First-principles data

crystal & space group & case & functional & remark & result & lab value \\
\hline
AlBN$_{2}$ & P$\bar{6}$m2, no. 187 & - & GW (G0W0 from PBE) & - & calculated bandgap energy 3.95 eV & - \\
PbMgLi$_{4}$O$_{4}$ & C2/m, no. 12 & - & PBE+D3(BJ) & doubtful: it includes the strain energy of another functional's geometry & formation enthalpy -1.78 eV per atom & - \\
SnZrS$_{4}$ & - & 2D form & DFT-PBE & - & calculated bandgap energy 0.30 eV & - \\
iridium sesquioxide & Pnma, no. 62 & - & DFT-PBE & - & D$_{calc}$ 9.723 g/cm³; average nearest-neighbor distance 1.949 Å; length of lattice vector a 12.36 Å; lattice constant b 2.719 Å; unit-cell edge length c 8.790 Å; average nearest-neighbor distance at the 7-coordinate Ir site 2.355 Å & - \\
MoSeTe & - & 2D form, under an in-plane biaxial strain of +3% & DFT-PBE & doubtful & IP 5.46 eV & - \\
MoW$_{6}$ & Fmmm, no. 69 & +2% equibiaxial strain in (010), other strain components zero & PET-OMat-S (machine-learned potential) & - & strain energy 25.17 meV per atom; mean in-plane stress σ$_{∥}$ (positive = tensile) 11.91 GPa & - \\
CoV$_{2}$ScH$_{6}$ & Amm2, no. 38 & - & r²SCAN+rVV10 & - & N(E) within ~0.2 eV of E$_{F}$ 0.428 states/eV per atom & - \\
HfSiC2 & R3m & +1.5% biaxial strain in the (0001) plane & DFT-PBE & - & (0001) out-of-plane strain -0.788 % & - \\
CsRbAg4I6 & Amm2 & - & DFT-PBEsol & - & V/N 37.9 Å³ per atom & - \\
Mg$_{2}$CaSb$_{2}$ & P$\bar{3}$m1, no. 164 & - & DFT (LDA) & - & calculated bandgap energy 0.76 eV & - \\
cubic strontium titanium oxide & Pm$\bar{3}$m, no. 221 & - & PET-OMat-S (machine-learned potential) & - & V/N 12.3 Å³ per atom & volume = 11.91 Å³/atom (diffraction) \\
InAgAuPd & F$\bar{4}$3m, no. 216 & under biaxial strain of +0.75% in the (111) plane & DFT (LDA) & - & length of lattice vector a 6.441 Å; D$_{calc}$ 13.08 g/cm³; average nearest-neighbor distance 2.761 Å; shortest Ag–X distance (X in the first shell) 2.763 Å; longest Ag–neighbour distance in the first coordination sphere 2.797 Å; (111) out-of-plane strain -0.569 % & - \\
MoLiSO & R3m, no. 160 & - & DFT-PBEsol & - & N(E) within ~0.2 eV of E$_{F}$ 0.369 states/eV per atom; average v$_{F}$ 4.743 10⁵ m/s & - \\
Al$_{4}$NiPt$_{3}$ & R3, no. 146 & under biaxial strain of +0.5% in the (0001) plane & PET-OMAD-S (machine-learned potential) & without LO-TO splitting & highest phonon wavenumber at q = 0 (without LO–TO splitting) 358 cm⁻¹ & - \\
ZnGeSn$_{2}$N$_{4}$ & I$\bar{4}$, no. 82 & -2.4% equibiaxial strain in (001), other strain components zero & DFT-PBEsol & - & N(E) within ~0.2 eV of E$_{F}$ 0.217 states/eV per atom; strain energy 15.79 meV per atom; mean in-plane stress σ$_{∥}$ (positive = tensile) -7.562 GPa & - \\
caesium cadmium triiodide & Pm$\bar{3}$m, no. 221 & - & DFT-r2SCAN & - & V/N 42.9 Å³ per atom & - \\
GaInSSe & - & 2D form, +2% uniaxial strain along the shortest lattice vector, other dimensions fixed & PBEsol+D3(BJ) & - & reciprocal of the direction-averaged inverse hole effective mass 0.280 m_e; strain energy 2.445 meV per atom; 2D uniaxial stress σ (positive in tension) 1.252 N/m & - \\
InSc2AlN4 & P3m1 & - & optB88-vdW & - & calculated bandgap energy 1.91 eV & - \\
In$_{5}$PAs$_{4}$ & R3m, no. 160 & - & SevenNet-0+D3(BJ) (machine-learned potential) & - & lowest zone-center optical phonon frequency (negative if imaginary) 30.29 cm⁻¹ & - \\
Ni$_{2}$PtCo & R3m, no. 160 & - & DFT-PBE & - & total magnetic moment per atom 0.82 μ_B/atom & - \\
γ-indium(II) selenide & - & - & PET-OMat-S (machine-learned potential) & doubtful: it includes the strain energy of another functional's geometry & formation enthalpy -0.51 eV per atom & formation enthalpy = -118 kJ/mol (rhombohedral, 298 K) \\
titanium(IV) sulfide & P$\bar{3}$m1, no. 164 & +3% equibiaxial strain in (0001), other strain components zero & PBE+D3(BJ) & doubtful & N(E) within ~0.2 eV of E$_{F}$ 0.135 states/eV per atom & - \\
HfBaN$_{2}$ & R3m, no. 160 & +2.4% equibiaxial strain in (0001), other strain components zero & PET-MAD-S 1.6+D3(BJ) (machine-learned potential) & - & strain energy 14.26 meV per atom; mean in-plane stress σ$_{∥}$ (positive = tensile) 4.696 GPa & - \\
ZrHfS$_{4}$ & P$\bar{3}$m1, no. 164 & -1.5% axial strain in the [1$\bar{1}$00] direction & PBE+D3(BJ) & - & average strain perpendicular to the loading direction 0.273 % & - \\